Computed values

Formula  Symmetry  System  Functional  Remark  Result  observed
ScGaMgO4  R3m  -  PET-MAD-S 1.6 (machine-learned potential)  -  atomic volume 11.2 Å^3/atom  -
Hf3 O8 W1  Cmmm  -  PBE  doubtful  DOS near E$_F$ (about ±0.4 eV) 0.522 states/eV per atom  -
cubic BaTiO$_3$  Pm$\bar{3}$m  +1.5% [110]/[001] shear strain  rigid-ion Morse (force field)  -  strain energy 1.175 meV atom⁻¹; shear stress 1.958 GPa  -
Mg4 N8 Si2 Sn1 Zr1  P1  -  PBE  -  electron effective mass 0.35 m₀  -
Ga1 Te1  Pm$\bar{3}$m  -  PW91  -  mean Fermi velocity ⟨v$_F$⟩ 8.498 10⁵ m/s  -
alpha-Zr  P63/mmc  -  ADP (force field)  without LO-TO splitting  maximum zone-center phonon frequency (no LO-TO splitting) 181 1/cm  -
ordered Al$_{0.5}$Ga$_{0.5}$P$_{0.5}$As$_{0.25}$Sb$_{0.25}$  Cm  -1% biaxial strain parallel to (100)  PBEsol  -  d$_{max}$ from As to its first coordination shell 2.474 angstrom; ε$_⊥$ (normal to the (100) plane) 0.516 %  -
hcp Ir  P63/mmc  -  r2SCAN  -  aggregate compressional wave velocity V$_P$ 5.115 km s⁻¹; v$_t$ (polycrystal) 2.634 km s⁻¹; Debye temperature Θ$_D$ from the average sound velocity 361.3 K  Ir (Fm-3m): Debye temperature 420 K (low-temperature value); Ir (fcc, Fm-3m): longitudinal speed of sound 5380 m/s (293 K), transverse speed of sound 3050 m/s, or 3.05 km/s
B1 Co1 Fe1  Pbcm  uniaxial [001] strain of +1.5%  LAK  -  DOS near E$_F$ (about ±0.4 eV) 0.476 states/eV per atom; electron spin polarization in an energy window around E$_F$ -48.77 %; maximum spin magnetic moment on a single atom 2.649 Bohr magnetons  -
Hf2Si2SeS  P4mm  -  PBE  -  lattice parameter along the a axis 3.560 angstrom; c 8.345 angstrom; ρ 8.228 g/cm^3; mean nearest-neighbour distance 2.643 angstrom; shortest bond length from Se to its first coordination sphere 2.736 angstrom; d$_{max}$ from Se to its first coordination shell 2.736 angstrom  -
15R-ZnS  R3m  -2.4% uniaxial strain along [11-20]  PBE  -  atomic volume 20.5 Å^3/atom  unstrained ZnS (15-layer polytype, R3m): volume 19.85 Å³/atom (diffraction)
N2 O3 Ti3  Cmc2$_1$  +1.6% biaxial strain parallel to (001)  PET-OMat-S (machine-learned potential)  -  atomic volume 12.0 Å^3/atom  -
Ge1 Pt1 Ta1  P4/nmm  -  PBEsol  -  formation energy from the elements -0.34 eV per atom  -
ordered MnGa$_{0.5}$Al$_{0.5}$Sn  P4mm  ferromagnetic (001) planes stacked antiferromagnetically  PBE  -  net magnetic moment μ 0.00 μB/atom  -
As1 I1 Ir1  -  2D sheet, biaxially strained in plane by -1.5%  WC  -  DOS near E$_F$ (about ±0.2 eV) 0.826 states/eV per atom  -
O6 Pb2 Sn1 Ti1  P4mm  initial symmetry: Cm (No. 8)  PBEsol  -  atomic volume 13.2 Å^3/atom  -
CdF2  -  sheet, +3.2% uniaxial strain along a shortest lattice vector, other dimensions held  HSEsol  -  theoretical band-gap energy 5.74 eV  -
C3 Nb1 Ta2  P$\bar{6}$2m  under 4 GPa  PBEsol  -  N(E$_F$) 0.654 states/eV per atom  -
F1 H3 Na4  Pm$\bar{3}$m  uniaxial [110] strain of +1%  rev-vdW-DF2  -  atomic volume 13.8 Å^3/atom  -
C1 N2 Ta2 W1  Amm2  uniaxial [010] strain of -1.5%  PET-OMAD-S (machine-learned potential)  -  atomic volume 11.2 Å^3/atom  -
N4 Ti3 W1  P$\bar{3}$m1  -  LDA  -  formation energy from the elements -1.60 eV per atom  -
Al2 Ga1 N3  Cm  ordered Cm structure with 39% unlike-atom pairs  MS2  doubtful: it includes the strain energy of another functional's geometry  relative energy taking the Cm atomic ordering with 44% unlike-species pairs as zero -0.117 meV atom⁻¹  -
O3 Si1 Zn1  Imm2  -  PBEsol  -  atomic volume 8.8 Å^3/atom  O3 Si1 Zn1 (C2/c): volume 11.05 Å³/atom (diffraction)
Ge2InSbTe5  P3m1  +3% uniaxial strain along [1-100]  LDA  doubtful  DOS near E$_F$ (about ±0.2 eV) 0.311 states/eV per atom  -
Br1 I1 Pb1  P4/nmm  -  PBE0  -  theoretical smallest valence-to-conduction band gap at the same k-point 3.205 eV  -
fcc Ni  -  -  CHGNet 0.3.0 (machine-learned potential)  -  modulus of rigidity (Hill average) 68.71 GPa; Young's modulus (Voigt–Reuss–Hill average) 186.4 GPa; elastic constant C$_{11}$ 268.6 GPa; elastic constant C$_{12}$ 189.8 GPa; elastic constant C$_{44}$ 99.70 GPa; Poisson's ratio from the Hill-averaged bulk and shear moduli 0.356  shear modulus 80 GPa, Young's modulus 210 GPa (approximate), C11 246.5 GPa (fcc), C12 150 GPa (10 MHz pulse-echo), C44 118.5 GPa (single crystal, magnetically saturated), Poisson's ratio 0.31 (polycrystal, 295 K)
Ga1 Ge2 S5 Sb1  -  2D sheet, using the ScGe$_2$SbS$_5$ cell parameters  r2SCAN  -  theoretical band-gap energy 0.84 eV  -
Si4 Ta1 Ti2 Zr1  Pmmm  under 4 GPa  PET-OMat-S (machine-learned potential)  -  atomic volume 15.4 Å^3/atom  -
Al2 Ni1  Fm$\bar{3}$m  using the RhAl$_2$ cell parameters  MACE-MPA-0 (machine-learned potential)  -  lowest q = 0 optical phonon frequency ν$_{opt}$ (minus sign if imaginary) 195.3 1/cm  -
Sr2NiOsO6  P4/mmm  -  PBE  -  atomic volume 12.3 Å^3/atom  -
Re1 Rh2 Si2 Y1  Cmmm  -  PET-OMat-S (machine-learned potential)  -  lowest q = 0 optical phonon frequency ν$_{opt}$ (minus sign if imaginary) 68.82 1/cm  -
Cu1 Ga1 O2  P3m1  -  SevenNet-l3i5 (machine-learned potential)  -  modulus of rigidity (Hill average) 21.73 GPa; Young's modulus (Voigt–Reuss–Hill average) 61.30 GPa; elastic constant C$_{11}$ 140.0 GPa; elastic constant C$_{12}$ 90.98 GPa; elastic constant C$_{13}$ 98.16 GPa; elastic constant C$_{33}$ 185.4 GPa  -